First-principles data

Platinum-site gold in IrPt (space group Pmmn) (1 of 16 replaced) was studied in GGA-PBEsol, where its substitution energy E_sub equals 0.73 eV.
Within GGA-PBE, the (100) surface of RuCoSi2 (space group P21) (9.1 Å film) is found to have a computed VBM–CBM gap of 0.00 eV.
Within HSE06@PBE, the (111) surface of antifluorite Mg2Ge (space group Fm-3m) (7.4 Å film) is found to have a computed VBM–CBM gap of 1.15 eV. In the lab, bulk Mg2Ge (antifluorite, Fm-3m) shows a band gap of 0.54 eV (298 K).
Within r²SCAN, ordered Sn0.375Si0.375Ge0.25 (space group Cm) is found to have an electronic density of states near the Fermi level (within about 0.4 eV) of 0.126 states/eV per atom and an E_mix (ref. Sn3Ge5 and Sn3Si5, both Cm) of 9.512 meV per atom.
SbNbCl4I4 (space group Imm2) was studied in PBE+D3(BJ), where its cell parameter a equals 8.426 angstrom, its b-axis lattice constant equals 8.994 angstrom and its length of lattice vector c equals 8.400 angstrom.
B31 NiSi (001) (film thickness 14.0 Å) was studied in GGA-PBE, where its surface energy γ equals 1.92 J/m².
Within GGA-PBE, FeSi-type AuBe (001) (film thickness 9.3 Å) is found to have an electronic density of states near the Fermi level (within about 0.2 eV) of 0.253 states/eV per atom.
Within HSE06@PBE, rock-salt SrSe (110) (film thickness 11.0 Å) is found to have an electron affinity (EA) of 2.04 eV. Experimentally, SrSe (Fm-3m) has an electron affinity of 1.77 eV (temperature dependence of conductivity and thermionic emission).
A neutral Ge vacancy (next to 3 Hf, 2 Si and 4 Ti) in HfTiSiGe (space group P1) (32-atom cell, from the pure elements) was studied in SevenNet-l3i5 (machine-learned potential), where its energy of formation equals 1.86 eV.
Within HSE06@PBE, a 2D slab of BiSbTe3 (space group R3m) (1-layer slab) is found to have a computed smallest direct gap of 1.417 eV.
Mn3Sn (0001) (space group P6_3/mmc) (film thickness 4.2 Å) was studied in GGA-PBEsol, where its electronic density of states near the Fermi level (within about 0.2 eV) equals 1.407 states/eV per atom, its spin polarization ratio near the Fermi energy equals 7.52 % and its maximum local spin moment equals 2.519 Bohr magnetons.
Neutral interstitial nitrogen in face-centered cubic Ir (27-atom supercell, referenced to the pure elements) was studied in vdW-DF (remark: doubtful: it includes the strain energy of another functional's geometry), where its energy of formation equals 4.60 eV.
Within GGA-PBEsol, rock-salt SnS (space group Fm-3m) is found to have a modulus of rigidity (Hill average) of 32.38 GPa, a polycrystalline Young's modulus (Hill) of 83.06 GPa, an elastic stiffness constant C11 of 156.1 GPa, an elastic stiffness constant C12 of 17.36 GPa, an elastic stiffness constant C44 of 18.36 GPa and a Poisson's ratio from the Hill-averaged bulk and shear moduli of 0.282. Measurements on SnS (Pnma) find a shear modulus of 14.5 GPa (ultrasonic pulse echo), a Young's modulus of 39.6 GPa (ultrasonic pulse echo) and a Poisson's ratio of 0.37 (ultrasonic pulse echo).
A 2D slab of CdI2-type GeI2 (space group P-3m1) (4-layer) was studied in PBE0@PBE, where its electron affinity (EA) equals 3.18 eV.
Within GGA-PBEsol, tin-site arsenic (site 1 of 2) in ordered Ge0.5SiSn0.5C (space group P3m1) (dopant: As, 25%) is found to have an electronic density of states near the Fermi level (within about 0.4 eV) of 0.151 states/eV per atom.
Within PBEsol0, ScGe2SbS5 (space group P3m1) is found to have a computed smallest direct gap of 1.593 eV.
Within GGA-PBEsol, the (110) surface of Ti2ZnSi (space group Pmmm) (8.9 Å film) is found to have a surface energy γ of 1.84 J/m².
AlNbO4 (space group Cmc2_1) was studied in MACE-MPA-0 (machine-learned potential), where its V/N equals 12.5 Å3/atom.
layered LiCoO2 (space group R-3m) was studied in GGA-PBEsol (remark: doubtful), where its computed max. energy gap near EF equals 0.983 eV and its computed energy gap between occupied and unoccupied states equals 0.983 eV.
Within r²SCAN, Ga2AlAsSb2 (010) (space group Imm2) (film thickness 8.6 Å) is found to have an electron affinity (EA) of 3.94 eV.
A neutral manganese-on-indium antisite defect in pyrochlore In2Mn2O7 (44-atom simulation cell) was studied in GGA-PBEsol, where its mean outward relaxation of the nearest neighbours around the defect equals -0.185 angstrom and its maximum change in position of a host atom equals 0.185 angstrom.
Within GGA-PBEsol, W4Ta3Mo (space group Pm) is found to have a V/N of 16.6 Å3/atom.
InGaAlP3 (11-20) (space group P3m1) (film thickness 7.9 Å) was studied in PBE+D3(BJ) (remark: doubtful: it includes the strain energy of another functional's geometry), where its surface energy γ equals 0.93 J/m².
Li5Sn2 (0001) (space group R-3m) (film thickness 13.2 Å) was studied in LDA (VWN), where its electronic density of states near the Fermi level (within about 0.2 eV) equals 0.482 states/eV per atom.